{"formula": "Y3Cu2Ga3", "sg": "Cmcm", "xc": "DFT-r2SCAN", "volume [Å³ per atom]": 20.1}
{"formula": "tetragonal Sc11Ge10", "sg": "I4/mmm, tetragonal", "xc": "DFT-PBEsol", "volume [Å³ per atom]": 18.7}
{"formula": "cubic NdMgCu4", "sg": "F-43m, cubic", "xc": "DFT-r2SCAN", "volume [Å³ per atom]": 16.0}
{"formula": "orthorhombic Sc6SiS4", "sg": "Cmcm, orthorhombic", "xc": "DFT-r2SCAN", "volume [Å³ per atom]": 18.6}
{"formula": "AgCuZnGeTe4", "sg": "I-4", "xc": "DFT-HSE06", "volume [Å³ per atom]": 29.1}
{"formula": "rhombohedral strontium stannate", "sg": "R-3, rhombohedral", "xc": "DFT-r2SCAN", "volume [Å³ per atom]": 14.7, "experiment": "SrSnO3 (Pnma): volume 13.07 Å³/atom (diffraction)"}
{"formula": "trigonal SrZn4O5", "sg": "P3m1, trigonal", "xc": "DFT-r2SCAN", "volume [Å³ per atom]": 13.3}
{"formula": "triclinic ordered Mg0.5Hg0.5SiSb0.0625As1.9375", "sg": "P1, triclinic", "xc": "r2SCANh", "volume [Å³ per atom]": 23.7}
{"formula": "orthorhombic MgCoGa", "sg": "Imma, orthorhombic", "xc": "DFT-r2SCAN", "volume [Å³ per atom]": 14.6}
{"formula": "rhombohedral ZnSnBiAs", "sg": "R3m, rhombohedral", "xc": "r2SCAN+rVV10", "volume [Å³ per atom]": 29.6}
{"formula": "CaTm2Te4", "sg": "P2/m", "xc": "r2SCAN+rVV10", "volume [Å³ per atom]": 33.2}
{"formula": "Cd2Si2AsP3", "sg": "P-4", "xc": "r2SCAN+rVV10", "volume [Å³ per atom]": 21.7}
{"formula": "triclinic CaZn15Si8O32", "sg": "P1, triclinic", "xc": "r2SCANh", "volume [Å³ per atom]": 12.5}
{"formula": "Ba2Nb2O7", "sg": "Cmcm", "xc": "DFT-HSE06", "volume [Å³ per atom]": 14.7}
{"formula": "tetragonal Ca3HoPd4", "sg": "P4/mmm, tetragonal", "xc": "DFT-r2SCAN", "volume [Å³ per atom]": 21.4}
{"formula": "cubic ordered Mg1.875Hg0.125C", "sg": "F-43m, cubic", "xc": "r2SCANh", "volume [Å³ per atom]": 13.4}